Simulation summary

sulphotsumoite (Bi₃Te₂S), P at the Te position (3-fold site), sublattice concentration 1/16 | HSE06+D3(BJ) | calculated gap between filled and empty levels 0.000 eV
Ti7WO16 (P1) | SevenNet-0 (machine-learned potential) | elastic Debye temperature 575.2 K
YScAlN3 (Cm) | r2SCAN+D3(BJ) | calculated band gap 1.1 eV
VMn2Ga (Fm-3m), (110) surface, 8.1 Å film | PET-OMat-S (machine-learned potential) | surface energy 2.0 J/m²
PbCdSnTe₃ (Imm2), (010)-oriented surface, film thickness 6.3 Å | PET-OMAD-S (machine-learned potential) | surface energy 0.1 J/m²
americium dioxide (AmO₂) (Fm3̄m) | DFT-r2SCAN | largest spin moment on one atom 5.321 μB
BaMnPF (P4/nmm) | PET-OMat-S (machine-learned potential) | volume 23 Å³ per atom; vs lab value: volume = 20.75 Å³/atom (293 K, diffraction)
hexagonal Ge2Bi2Te5 (P-3m1), neutral Te vacancy (next to 3 Ge), 36-atom cell, from the pure elements | DFT (LDA) (remark: doubtful: it includes the strain energy of another functional's geometry) | formation energy 2.0 eV
titanium oxybromide (TiOBr) (Pmmn) | r2SCAN+D3(BJ) | lattice constant a 3.370 Å | lattice constant b 4.053 Å | lattice constant c 7.888 Å; vs lab value: a = 3.487, b = 3.787, c = 8.529 Å (diffraction, on the paper's own axes)
iron(II,III) oxide (Fe₃O₄) (I4₁/amd), Ir at the Fe position (6-fold site), sublattice concentration 1/12 | DFT-PBEsol | density of states within about 0.4 eV of the Fermi level 0.919 states/eV per atom | spin polarisation near the Fermi level -38.57 % | net spin moment of the cell 46.8 μB | largest spin moment on one atom 3.700 μB
In₃Al₂PSb₄ (Cm) | MACE-MPA-0 (machine-learned potential) | shear modulus (Hill average) 21.02 GPa | Young's modulus (Hill average) 55.07 GPa | Poisson's ratio (Hill average) 0.310 | Vickers hardness (empirical estimate) 3.173 GPa | longitudinal speed of sound in a polycrystal 3.940 km/s | transverse speed of sound in a polycrystal 2.066 km/s
Pd₉CuBi₂ (P4/mmm), Sb at the Bi position, sublattice concentration 1/4 | DFT-r2SCAN | density of states within about 0.4 eV of the Fermi level 0.628 states/eV per atom
LaYSc₆ (P6̄m2), neutral vacancy on the Sc sublattice (site 2 of 2), cell size N_atoms = 24 | DFT-r2SCAN | mean outward shift of the defect site's first shell of neighbours 0.009 Å | largest shift of a host atom 0.359 Å
ZrPd₄Zn₅ (P4/mmm), (110)-oriented surface, film thickness 6.5 Å | DFT-PBEsol (remark: doubtful) | density of states within about 0.2 eV of the Fermi level 0.404 states/eV per atom
AuCu₂ (I4/mmm), (110)-oriented surface, film thickness 10.8 Å | DFT (LDA) | density of states within about 0.2 eV of the Fermi level 0.336 states/eV per atom
Cu₂FeAlO₄ (P3̄m1), (101̄0)-oriented surface, film thickness 7.3 Å | DFT-HSE06 | calculated band gap 1.2 eV